## SnB2VO6 (R-3, No. 148), uniaxial strain ∥ [0001]: -2.4%, transverse dimensions constant
OFR2 results
largest spin moment on one atom: 1.002 μB

## GaCrAg2O4 (C2/m, No. 12)
r2SCAN results
largest spin moment on one atom: 2.833 μB

## grattarolaite (Fe3PO7) (R3m, No. 160)
vdW-DF2 results
remark: not the ground state
largest spin moment on one atom: 3.952 μB
experiment: ordered moment 4.14 μB (for Fe, at 4.5 K, by neutron diffraction, on a powder)

## Mg2MnCl6 (C2/m), spins ferromagnetic
rev-vdW-DF2 results
largest spin moment on one atom: 4.424 μB

## CrKF6 (R-3, No. 148), spin spiral, turn angle 120°
HISS results
largest spin moment on one atom: 0.855 μB
energy relative to the parallel start: 0.320 meV per Cr atom

## defect chalcopyrite manganese gallium selenide, up-up-down-down antiferromagnetic order
PBEsol results
largest spin moment on one atom: 4.154 μB
energy relative to the parallel start: -7.258 meV per Mn atom
experiment: MnGa2Se4 (I-4): ordered moment 4.8 μB (for Mn, neutron powder diffraction at 4.2 and 3 K)

## CrSrF6 (R-3m, No. 166)
r2SCAN results
largest spin moment on one atom: 2.028 μB

## MnInAgTe2 (I-4m2, No. 119)
LDA results
largest spin moment on one atom: 3.902 μB